With HSE12s, we obtain for the (100) surface of orthorhombic W₃TiN₄ [No. 44] (4.3 Å thick) a calculated band-gap energy of 0.00 eV. With HSEsol, we obtain for orthorhombic HgRh₂Pd₂La [No. 44] a calculated band-gap energy of 0.00 eV. Calculations on the (110) surface of tetragonal Ni₅Ti₃ [No. 123] (10.8 Å thick) with WC yield a calculated band-gap energy of 0.00 eV. With HISS, we obtain for orthorhombic Hf₂Sr₂PbBaS₈ [No. 38] a calculated band-gap energy of 2.02 eV. With HSE, we obtain for monoclinic In₈As₂PSb₅ [No. 8] a calculated band-gap energy of 0.00 eV. With WC, we obtain for orthorhombic Mn₂Mg₂Te₃Se [No. 42] (remark: not the ground state) a calculated band-gap energy of 0.66 eV. Calculations on the (010) surface of monoclinic AlZr₂Si₂ [No. 15] (10.4 Å thick) with HSE yield a calculated band-gap energy of 0.00 eV. Calculations on orthorhombic Mg₅LaBaSi₃ [No. 44] with SCAN+rVV10 yield a calculated band-gap energy of 0.00 eV. Calculations on the (100) surface of monoclinic Ag₂Te₂Se [No. 12] (13.8 Å thick) with HISS yield a calculated band-gap energy of 0.00 eV. With HSE, we obtain for orthorhombic Cd₅S₃Te₂ [No. 44] a calculated band-gap energy of 1.12 eV. When CdS0.6Te0.4 (alloy) is measured, the optical gap is 1.54 eV (film, direct allowed transition, Tauc plot). Calculations on BaSbAs2 [C2/m] with HSEsol yield a calculated band-gap energy of 0.00 eV. With GGA-PBEsol, we obtain for the (111) surface of cubic In₂La₆N [No. 225] (17.5 Å thick) a calculated band-gap energy of 0.00 eV. Calculations on a film, in (112̄0) orientation, of HfTe (thickness ≈ 7 Å) with HSE yield a calculated band-gap energy of 0.25 eV. With vdW-DF3-opt2, we obtain for C14 Ni₃Nb₂Si a calculated band-gap energy of 0.00 eV. Calculations on orthorhombic BiTiHf [No. 62] with HSE yield a calculated band-gap energy of 0.00 eV. With HSEsol, we obtain for the (110) surface of tetragonal TaY₄N₅ [No. 79] (15.8 Å thick) a calculated band-gap energy of 0.00 eV. With HSE, we obtain for the (110) surface of tetragonal NiK₂O₂ [No. 139] (5.5 Å thick) a calculated band-gap energy of 4.00 eV. Calculations on the (110) surface of tetragonal germanium phosphide (7.5 Å thick) with r2SCAN+D3(BJ) yield a calculated band-gap energy of 0.00 eV. In the lab, bulk GeP (C2/m) shows a band gap of 0.9 eV. With SCAN+rVV10, we obtain for a sheet of VSe2 [P-6m2] (3 layers) a calculated band-gap energy of 0.27 eV. With r²SCAN, we obtain for the (110) surface of tetragonal PdRuTi₄ [No. 123] (8.6 Å thick) a calculated band-gap energy of 0.00 eV. Calculations on orthorhombic Ni₆Sc₅Mg [No. 71] with GGA-PBEsol yield a calculated band-gap energy of 0.00 eV. Calculations on the (010) surface of Ba2HgO2Br2 [C2/m] (8.5 Å film) with GGA-PBEsol yield a calculated band-gap energy of 3.15 eV. Calculations on the (101̄0) surface of hexagonal PdCa₃Ba [No. 194] (7.0 Å thick) with HSE yield a calculated band-gap energy of 0.00 eV. Calculations on tetragonal PtIrCaSi₂ [No. 129] with r²SCAN yield a calculated band-gap energy of 0.00 eV. Calculations on the (100) surface of orthorhombic Cu₂GeSSe₂ [No. 36] (5.8 Å thick) with r2SCAN+rVV10 yield a calculated band-gap energy of 0.92 eV. With HSE, we obtain for the (100) surface of tetragonal CuNi₂Zr [No. 139] (7.6 Å thick) a calculated band-gap energy of 0.00 eV. Calculations on orthorhombic VLiF₄ [No. 65] with LDA yield a calculated band-gap energy of 0.00 eV. Calculations on rhombohedral IrAgTe₂ [No. 166] with MS0 yield a calculated band-gap energy of 0.20 eV. Calculations on Ba3SrPo4 [Pm-3m] with HSE yield a calculated band-gap energy of 2.12 eV. Calculations on the (10-10) surface of V5Cr [P63/mmc] (12.8 Å film) with HSE12s yield a calculated band-gap energy of 0.00 eV. With r²SCAN, we obtain for SrMoF6 [I4/m] a calculated band-gap energy of 0.00 eV. Calculations on orthorhombic Pt₅RhTa₆ [No. 71] with r2SCAN+SOC yield a calculated band-gap energy of 0.00 eV.